Calculated properties

Cs6AgAuO2 [P-6m2] / hybrid DFT (HSE06) (remark: without LO-TO splitting) / top zone-centre optical mode 309 cm-1
TaTl2KO4 [Cm] / SevenNet-l3i5 (machine-learned potential) (remark: without LO-TO splitting) / top zone-centre optical mode 799 cm-1
Mo2Ru3Ni [P-6m2], +6.75% shear strain between [11-20] and [1-100] / DFT-PBEsol (remark: without LO-TO splitting) / top zone-centre optical mode 249 cm-1
In2NbTi [P4/mmm] / DFT-PBEsol (remark: without LO-TO splitting) / top zone-centre optical mode 275 cm-1
AlIn3As2Sb2 [P3m1], under uniaxial strain of -1% in the [0001] direction / PET-OMAD-S (machine-learned potential) (remark: without LO-TO splitting) / top zone-centre optical mode 337 cm-1
AuCuLu2 [Fm-3m] / hybrid DFT (HSE06) (remark: without LO-TO splitting) / top zone-centre optical mode 120 cm-1
Zn3HgS3Te [R3m] / DFT (r2SCAN) (remark: without LO-TO splitting) / top zone-centre optical mode 326 cm-1
HfZnSc2O6 [R3] / LDA+U (remark: without LO-TO splitting) / top zone-centre optical mode 682 cm-1
zinc-blende CdTe [F-43m], -0.8% uniaxial strain along [110] / DFT (r2SCAN) (remark: without LO-TO splitting) / top zone-centre optical mode 137 cm-1; vs experiment: unstrained CdTe (F-43m): highest zone-centre phonon = 141 cm⁻¹ (Raman scattering)
Li3TeH [Pm-3m] / DFT (LDA) (remark: without LO-TO splitting) / top zone-centre optical mode 758 cm-1
C5P4 [R3c] / PET-OMAD-S+D3(BJ) (machine-learned potential) (remark: without LO-TO splitting) / top zone-centre optical mode 1508 cm-1
Zr2NbMoC3 [R3m] / SevenNet-l3i5 (machine-learned potential) (remark: without LO-TO splitting) / top zone-centre optical mode 640 cm-1